{"formula": "Mo5 Nb4 Ti1", "sg": "P4/mmm, no. 123", "xc": "PET-OMat-S (machine-learned potential)", "C44 [GPa]": 13.30, "isotropic Poisson ratio (VRH)": 0.423, "longitudinal sound velocity vl (polycrystalline) [km/s]": 5.202, "S-wave velocity of the polycrystalline material [km/s]": 1.900, "elastic-constant Debye temperature TD [K]": 251.2}
{"formula": "Cu7 Pb1", "sg": "I4/mmm, no. 139", "xc": "MACE-MPA-0 (machine-learned potential)", "C44 [GPa]": 37.40, "isotropic Poisson ratio (VRH)": 0.377, "longitudinal sound velocity vl (polycrystalline) [km/s]": 3.781, "S-wave velocity of the polycrystalline material [km/s]": 1.679, "elastic-constant Debye temperature TD [K]": 235.7}
{"formula": "Al1 Mn2 Ni3 S8", "sg": "R-3m, no. 166", "xc": "PET-OMat-S (machine-learned potential)", "C44 [GPa]": 30.51, "isotropic Poisson ratio (VRH)": 0.228, "longitudinal sound velocity vl (polycrystalline) [km/s]": 5.048, "S-wave velocity of the polycrystalline material [km/s]": 2.998, "elastic-constant Debye temperature TD [K]": 388.1}
{"formula": "Ag2 Au1 Pd1 Sn2", "sg": "P4/nmm, no. 129", "xc": "PET-OMat-S (machine-learned potential)", "C44 [GPa]": 8.66, "isotropic Poisson ratio (VRH)": 0.415, "longitudinal sound velocity vl (polycrystalline) [km/s]": 3.105, "S-wave velocity of the polycrystalline material [km/s]": 1.181, "elastic-constant Debye temperature TD [K]": 146.7}
{"formula": "Co2 Fe3 Pt1", "sg": "P-3m1, no. 164", "xc": "MACE-MPA-0 (machine-learned potential)", "C44 [GPa]": 57.61, "isotropic Poisson ratio (VRH)": 0.361, "longitudinal sound velocity vl (polycrystalline) [km/s]": 5.319, "S-wave velocity of the polycrystalline material [km/s]": 2.479, "elastic-constant Debye temperature TD [K]": 357.0}
{"formula": "As3 B4 Ga2 Sb3", "sg": "P3m1, no. 156", "xc": "PET-OMAD-S+D3(BJ) (machine-learned potential)", "C44 [GPa]": 47.28, "isotropic Poisson ratio (VRH)": 0.248, "estimated Vickers hardness (empirical correlation) [GPa]": 8.562, "longitudinal sound velocity vl (polycrystalline) [km/s]": 5.356, "S-wave velocity of the polycrystalline material [km/s]": 3.100, "elastic-constant Debye temperature TD [K]": 390.0}
{"formula": "Ag6In2SnSb", "sg": "P-6m2", "xc": "SevenNet-0 (machine-learned potential)", "C44 [GPa]": 3.67, "isotropic Poisson ratio (VRH)": 0.464}
{"formula": "Cr1 Mn3", "sg": "Pm-3m, no. 221", "xc": "DFT (r2SCAN)", "C44 [GPa]": 163.2, "isotropic Poisson ratio (VRH)": 0.348, "longitudinal sound velocity vl (polycrystalline) [km/s]": 7.172, "S-wave velocity of the polycrystalline material [km/s]": 3.465, "elastic-constant Debye temperature TD [K]": 526.1}
{"formula": "Cu1 Sb3 Ti2", "sg": "P-4m2, no. 115", "case": "with the lattice vectors of CuTa2Sb3", "xc": "PET-OMAD-S (machine-learned potential)", "C44 [GPa]": 45.88, "isotropic Poisson ratio (VRH)": 0.310, "longitudinal sound velocity vl (polycrystalline) [km/s]": 4.449, "S-wave velocity of the polycrystalline material [km/s]": 2.333, "elastic-constant Debye temperature TD [K]": 290.0}
{"formula": "NaGaGeSe4", "sg": "I-4", "case": "on the lattice of AgGaGeSe4", "xc": "MACE-MPA-0 (machine-learned potential)", "C44 [GPa]": 18.64, "isotropic Poisson ratio (VRH)": 0.355, "longitudinal sound velocity vl (polycrystalline) [km/s]": 3.338, "S-wave velocity of the polycrystalline material [km/s]": 1.581, "elastic-constant Debye temperature TD [K]": 178.2}
{"formula": "Ag2 Al3 Pd1", "sg": "P3m1, no. 156", "xc": "EAM (force field)", "remark": "doubtful: it relaxed to a cell whose proportions differ from the given one's by over 8%", "C44 [GPa]": 22.39, "isotropic Poisson ratio (VRH)": 0.367, "longitudinal sound velocity vl (polycrystalline) [km/s]": 4.800, "S-wave velocity of the polycrystalline material [km/s]": 2.200, "elastic-constant Debye temperature TD [K]": 289.9}
{"formula": "Al2 Ca1 O6 Sn1", "sg": "P-3m1, no. 164", "xc": "MACE-MPA-0+D3(BJ) (machine-learned potential)", "C44 [GPa]": 96.16, "isotropic Poisson ratio (VRH)": 0.357}
{"formula": "Al4Si3GeO14", "sg": "R-3m", "xc": "rigid-ion Morse (force field)", "C44 [GPa]": 163.8, "isotropic Poisson ratio (VRH)": 0.353, "longitudinal sound velocity vl (polycrystalline) [km/s]": 9.184, "S-wave velocity of the polycrystalline material [km/s]": 4.376, "elastic-constant Debye temperature TD [K]": 706.9}
{"formula": "Sc2V3Cu", "sg": "R-3m", "xc": "PET-OMat-S (machine-learned potential)", "C44 [GPa]": 43.27, "isotropic Poisson ratio (VRH)": 0.342, "longitudinal sound velocity vl (polycrystalline) [km/s]": 5.082, "S-wave velocity of the polycrystalline material [km/s]": 2.493, "elastic-constant Debye temperature TD [K]": 328.6}
{"formula": "TaB2 (tantalum diboride)", "sg": "R-3m, no. 166", "measured": "TaB2 (P6/mmm): Debye temperature = 545 K", "xc": "PET-OMat-S (machine-learned potential)", "C44 [GPa]": 226.1, "isotropic Poisson ratio (VRH)": 0.202, "longitudinal sound velocity vl (polycrystalline) [km/s]": 6.810, "S-wave velocity of the polycrystalline material [km/s]": 4.164, "elastic-constant Debye temperature TD [K]": 638.7}
{"formula": "Ca1 Y3 Zn8", "sg": "R3m, no. 160", "xc": "PET-OMAD-S (machine-learned potential)", "C44 [GPa]": 33.59, "isotropic Poisson ratio (VRH)": 0.272, "longitudinal sound velocity vl (polycrystalline) [km/s]": 4.250, "S-wave velocity of the polycrystalline material [km/s]": 2.380, "elastic-constant Debye temperature TD [K]": 298.7}
{"formula": "Cr4 Ta5 W1", "sg": "P4/mmm, no. 123", "xc": "MACE-MPA-0 (machine-learned potential)", "C44 [GPa]": 67.01, "isotropic Poisson ratio (VRH)": 0.338, "longitudinal sound velocity vl (polycrystalline) [km/s]": 5.223, "S-wave velocity of the polycrystalline material [km/s]": 2.587, "elastic-constant Debye temperature TD [K]": 347.2}
{"formula": "Co2 La3 Ni1 Sn3", "sg": "P-62m, no. 189", "xc": "MACE-MPA-0 (machine-learned potential)", "C44 [GPa]": 45.39, "isotropic Poisson ratio (VRH)": 0.296, "longitudinal sound velocity vl (polycrystalline) [km/s]": 3.852, "S-wave velocity of the polycrystalline material [km/s]": 2.074, "elastic-constant Debye temperature TD [K]": 246.9}
{"formula": "LiHf2N3", "sg": "P-3m1", "xc": "PET-OMAD-S+D3(BJ) (machine-learned potential)", "C44 [GPa]": 64.61, "isotropic Poisson ratio (VRH)": 0.230, "longitudinal sound velocity vl (polycrystalline) [km/s]": 5.405, "S-wave velocity of the polycrystalline material [km/s]": 3.201, "elastic-constant Debye temperature TD [K]": 475.9}
{"formula": "C2 Cd1 Si1 Ti4", "sg": "P-6m2, no. 187", "xc": "PET-OMAD-S (machine-learned potential)", "C44 [GPa]": 64.68, "isotropic Poisson ratio (VRH)": 0.253, "longitudinal sound velocity vl (polycrystalline) [km/s]": 6.583, "S-wave velocity of the polycrystalline material [km/s]": 3.785, "elastic-constant Debye temperature TD [K]": 525.0}
{"formula": "Ba2Hg2AsSbF2", "sg": "P4mm", "xc": "PET-MAD-S 1.6 (machine-learned potential)", "remark": "doubtful: the cell is unstable against strain in DFT", "C44 [GPa]": 20.12, "isotropic Poisson ratio (VRH)": 0.316, "longitudinal sound velocity vl (polycrystalline) [km/s]": 2.842, "S-wave velocity of the polycrystalline material [km/s]": 1.473, "elastic-constant Debye temperature TD [K]": 168.1}
{"formula": "Cr1 Li1 Se2", "sg": "R-3m, no. 166", "xc": "DFT-PBEsol", "C44 [GPa]": 27.17, "highest spin moment of any atom [Bohr magnetons]": 2.953, "isotropic Poisson ratio (VRH)": 0.251, "longitudinal sound velocity vl (polycrystalline) [km/s]": 4.448, "S-wave velocity of the polycrystalline material [km/s]": 2.563, "elastic-constant Debye temperature TD [K]": 324.2}
{"formula": "Ni2 Ta1 Zn1", "sg": "P4/mmm, no. 123", "xc": "SevenNet-l3i5 (machine-learned potential)", "C44 [GPa]": 62.42, "isotropic Poisson ratio (VRH)": 0.394, "longitudinal sound velocity vl (polycrystalline) [km/s]": 4.572, "S-wave velocity of the polycrystalline material [km/s]": 1.911, "elastic-constant Debye temperature TD [K]": 273.2}
{"formula": "Tl (thallium)", "sg": "Im-3m, no. 229", "measured": "C44 = 12 GPa (at 523 K, by inelastic neutron scattering); Tl (hcp, P63/mmc): Poisson's ratio = 0.454", "xc": "DFT-PBEsol", "C44 [GPa]": 12.99, "isotropic Poisson ratio (VRH)": 0.404}